GaGe₂Mn₂Zn (space group Cmcm, #63) by OFR2 => density of electronic states g(E) within roughly 0.4 eV on either side of the Fermi level 0.354 states/eV per atom, DOS spin polarization near EF -17.38 %, maximum local spin moment 2.200 μB
RuTi₃ (space group Immm, #71) by r2SCAN => frequency of the lowest Γ-point optical mode (negative values denote imaginary frequencies) 173.6 cm^-1
MnPdTiZr (space group P4mm, #99) by PBEsol (remark: doubtful: it relaxed to a cell whose proportions differ from the given one's by over 8%) => density of electronic states g(E) within roughly 0.4 eV on either side of the Fermi level 0.800 states/eV per atom, highest Γ-point phonon frequency of the simulation cell 296.0 cm^-1
thallium aluminum molybdate (space group P-3m1, #164) by HSE06 => crystallographic density Dx 4.465 g/cc, nearest-neighbor distance averaged over all atoms 1.870 Å, a 5.557 Å, lattice constant c 7.667 Å, mean distance d_avg of the 12 nearest atoms from the Tl site 3.183 Å
Al₂Co₄GeIn (space group Pmmm, #47) by PBEsol => bulk modulus 179 GPa
AsSnSr₄ (space group Cmcm, #63) by PBEsol => frequency of the lowest Γ-point optical mode (negative values denote imaginary frequencies) -29.06 cm^-1
cuprite (red copper oxide), +1.5% (111) biaxial strain by r2SCAN => strain-induced change in total energy 0.733 meV atom⁻¹, mean biaxial stress (tension positive) 0.615 GPa
L10 iron platinum (space group P4/mmm, #123), at 12 gigapascals by HSE06 => net magnetic moment μ 1.81 μ_B/atom; vs experimental value: FePt (P4/mmm) at ambient pressure: net moment 1.7 μB/atom
InGaP2 (space group R3m) by GFN1-xTB (tight binding) => frequency of the lowest Γ-point optical mode (negative values denote imaginary frequencies) 39.80 cm^-1
ScSeCl (space group F-43m) by vdW-DF-C09 => cell volume per atom 22.0 Å3/atom
β-copper tetraiodomercurate (space group I-42m, #121) by r2SCAN => frequency of the lowest Γ-point optical mode (negative values denote imaginary frequencies) 36.75 cm^-1
Mo3S5Te (space group P31m), on the lattice of Hf3S5Te by r²SCAN+rVV10 (remark: doubtful: a control may not isolate what it is meant to, or may not be quite as described) => density of electronic states g(E) within roughly 0.2 eV on either side of the Fermi level 0.593 states/eV per atom
AuBiPt₆ (space group Fm-3m, #225) by PET-OMat-S (machine-learned potential) (remark: without LO-TO splitting) => highest Γ-point phonon frequency 158 cm^-1
tellurium(VI) oxide (space group R-3c, #167), -1.6% (10-10) biaxial strain by PBEsol => frequency of the lowest Γ-point optical mode (negative values denote imaginary frequencies) 196.5 cm^-1, mean clamped-ion dielectric constant 5.240, orientationally averaged refractive index in the long-wavelength limit 2.289
GeSi₃ (space group I-42d, #122), uniaxial strain ε = -3% along [100] by GFN1-xTB (tight binding) => frequency of the lowest Γ-point optical mode (negative values denote imaginary frequencies) 92.13 cm^-1
BeLiP (space group P4/nmm, #129) by PBEsol (remark: without LO-TO splitting) => highest Γ-point phonon frequency 628 cm^-1
Al₂CdSe₆Zn₂ (space group P1, #1) by PBEsol => formation energy -0.71 eV/atom
GaInS₂ (space group R-3m, #166) by optB88-vdW => cell volume per atom 21.6 Å3/atom
CaSi₃Zn (space group I4mm, #107) by PBEsol => cell volume per atom 18.0 Å3/atom
Cd₂Se₅Sn₂Zn (space group R3m, #160) by r2SCAN => directionally averaged hole effective mass (harmonic mean) 0.847 mₑ
Cu₂Ga₃ (space group P-3m1, #164), uniaxial strain ε = +0.75% along [0001] by PET-OMAD-S (machine-learned potential) (remark: without LO-TO splitting) => highest Γ-point phonon frequency 212 cm^-1
Ge₂HfO₈Sn (space group Pmmm, #47) by r2SCAN (remark: doubtful: two programs disagree under PBEsol) => isotropic average of the lattice thermal conductivity tensor at 300 K 21.72 W/(m K), directionally averaged lattice thermal conductivity at 300 K without isotope scattering 22.14 W/(m K)
Hg₃S₅Zn₂ (space group R3m, #160) by HSE06 => calculated minimum vertical band gap 1.005 eV
Mo₃N₄V₃ (space group P4mm, #99) by PET-OMat-S (machine-learned potential) => C44 79.15 GPa, isotropic Poisson ratio (VRH) 0.313, aggregate compressional wave velocity VP 7.456 km s⁻¹, transverse elastic wave velocity in the polycrystal 3.888 km s⁻¹, Debye characteristic temperature from elastic data 591.3 K
cinnabar cadmium(II) telluride, -1.2% (10-10) biaxial strain by r2SCAN => calculated minimum vertical band gap 0.668 eV; vs experimental value: unstrained CdTe (F-43m): band gap 1.44 eV (298 K)
As₂BaO₈Pt (space group C2/m, #12) by r2SCAN => calculated minimum vertical band gap 2.173 eV
CoFe₂ (space group Fd-3m, #227), using the Fe₂Pd cell parameters by PBEsol => net magnetic moment μ 1.98 μ_B/atom
BrFrI₂Na₂ (space group Cm, #8) by r²SCAN+SOC (remark: doubtful: it includes the strain energy of another functional's geometry) => formation energy -1.71 eV/atom
As₃Ga₃InSb (space group Amm2, #38) by r2SCAN (remark: without LO-TO splitting) => highest Γ-point phonon frequency 251 cm^-1
Au₂BaCaMg (space group I-4m2, #119) by r2SCAN => formation energy -0.65 eV/atom
Ag2ZnSnTe4 (space group I-4), +2.25% biaxial strain in the (001) plane, other dimensions held by PET-OMat-S (machine-learned potential) => frequency of the lowest Γ-point optical mode (negative values denote imaginary frequencies) 33.12 cm^-1
Cu2Bi2O2SSe (space group P4mm) by LDA => CBM effective mass 0.17 mₑ